Calculated properties

| Compound | Symmetry | System | Functional | Remark | Result | observed |
|---|---|---|---|---|---|---|
| rock-salt thulium(II) telluride | Fm3̄m, cubic | 4f electrons in the valence | revPBE | without LO-TO splitting | top optical phonon 111 cm⁻¹ | zone-centre TO phonon = 115 cm⁻¹ (IR reflectivity) |
| berthierite (FeSb₂S₄) | - | - | B3LYP | - | Debye temperature 178 K | Debye temperature = 247 K (orthorhombic berthierite, ceramic, calorimetric, heat capacity below 6 K) |